Computed values

Within r2SCAN, gallium replacing germanium in ordered Si0.875Ge0.125 (P-43m, no. 215) (1/4 substitution) (remark: doubtful) is found to have a ΔE_sub of 0.54 eV. Ge1 Ni1 Pt1 Si1 (Pmc21, no. 26) was studied in PBE, where its density of states within about 0.2 eV of the Fermi energy equals 0.277 states/eV per atom. Within MACE-MPA-0 (machine-learned potential), Ag1 Al1 Co1 (I4mm, no. 107) is found to have a formation energy from the elements of -0.08 eV/atom. Within PBE, ordered CsCaBr0.5Cl2.5 (I4/mmm, no. 139) is found to have a directionally averaged hole effective mass (harmonic mean) of 1.499 m_e, a Voigt–Reuss–Hill shear modulus of 12.96 GPa, an isotropic Young's modulus in the Voigt–Reuss–Hill (VRH) scheme of 32.80 GPa, a maximum zone-centre phonon frequency ω_max of the modelled cell of 248.8 1/cm, a ν (Hill average) of 0.266 and a polycrystalline longitudinal sound velocity of 3.690 km s⁻¹. Within HSE06@PBE, the ordered In0.5Ga0.5AlS3(010) surface (Cm, no. 8) (7.4 Å thick) is found to have a calculated E_gap of 1.75 eV. Measurements on Cu (Fm-3m) find a mean surface energy of 1.72 J/m² (at melting point). the hcp Cu(10-10) surface (10.9 Å thick) was studied in EAM (force field), where its surface formation energy equals 1.25 J/m^2. the Pd1 Se1 Te1(11-20) surface (P3m1, no. 156) (5.9 Å thick) was studied in PBE, where its surface formation energy equals 0.53 J/m^2. A neutral lanthanum vacancy in Al3 Au1 La1 (I4mm, no. 107) (25-atom simulation cell) was studied in PBE, where its density of states within about 0.4 eV of the Fermi energy equals 0.388 states/eV per atom. In experiments on CsCu2I3 (Cmcm), a = 10.505, b = 13.147, c = 6.072 Å (diffraction, on the paper's own axes). Within PBE, CsCu2I3 (Cmcm) is found to have a lattice constant a of 11.59 Å, a unit-cell parameter b of 14.66 Å and a lattice parameter c of 5.470 Å. Within PET-OMat-S (machine-learned potential), tin replacing titanium in cubic TiH2 (1/16 substitution) is found to have a ΔE_sub of 3.81 eV. Within PBE, a (001) film of As2 Ni1 (approximately 9 Å thick) is found to have an E_vac − EF of 4.59 eV. the r-TiAl2(001) surface (18.1 Å thick) was studied in LDA (remark: doubtful: it includes the strain energy of another functional's geometry), where its surface formation energy equals 1.84 J/m^2. Within rev-vdW-DF2, a neutral Hf vacancy (3-fold site) in Hf2SSeTe2 (P3m1) (24-atom cell, from the pure elements) is found to have a defect formation energy of 4.43 eV. Within PET-OMAD-S (machine-learned potential), the Au1 In1(110) surface (P4/mmm, no. 123) (10.7 Å thick) is found to have a surface formation energy of 0.46 J/m^2. Within PET-OMAD-S (machine-learned potential), the (11-20) surface of ZrWC2 (P-6m2) (4.6 Å film) is found to have a surface formation energy of 2.68 J/m^2. Within rev-vdW-DF2, a sheet of Sb2 Sn1 Te4 (R-3m, no. 166) (1L) is found to have a calculated E_gap of 0.64 eV.